Calculated properties

compound & functional & V/N [Å3/atom] & observed \\
\hline
cinnabar mercury telluride & optB88-vdW & 31.5 & HgTe (F-43m): volume = 34.01 Å³/atom (diffraction) \\